DFT results

DD-r²SCANH run on RbKO₂ (Imm2, No. 44) finished: theoretical smallest direct gap = 5.649 eV
PBE0 run on ZrBaSi₂O₇ (C2, No. 5), lattice parameters set to SrZrSi₂O₇ values finished: theoretical smallest direct gap = 7.361 eV
TPSSh run on Rb2PbO3 (Cmc21), on the lattice of Cs2PbO3 finished: theoretical smallest direct gap = 2.280 eV
HSE06 hybrid DFT run on 2H-SiC (P6₃mc, No. 186), uniaxially strained by -0.8% along [11̄00] finished: theoretical smallest direct gap = 5.120 eV; vs measured: unstrained SiC (cubic, F-43m): smallest direct gap = 6.0 eV (300 K)
DD-RSH-CAM run on MgAs2 (I4122) finished: theoretical smallest direct gap = 1.445 eV
evGW@r²SCAN run on In₂CaAs₂ (R3̄m, No. 166) finished: theoretical smallest direct gap = 0.519 eV
rev-vdW-DF2 run on AlGa₃N₄ (P4̄3m, No. 215), uniaxially strained by -0.8% along [001] finished: theoretical smallest direct gap = 2.329 eV; vs measured: AlGa3N4 (alloy, P63mc): band gap = 3.95 eV (film, 106 nm, 300 K, spectroscopic ellipsometry)
r²SCAN+D4 run on Ca₄RbKCs₂Sb₄ (I4mm, No. 107), uniaxially strained by -1% along [100] finished: theoretical smallest direct gap = 1.958 eV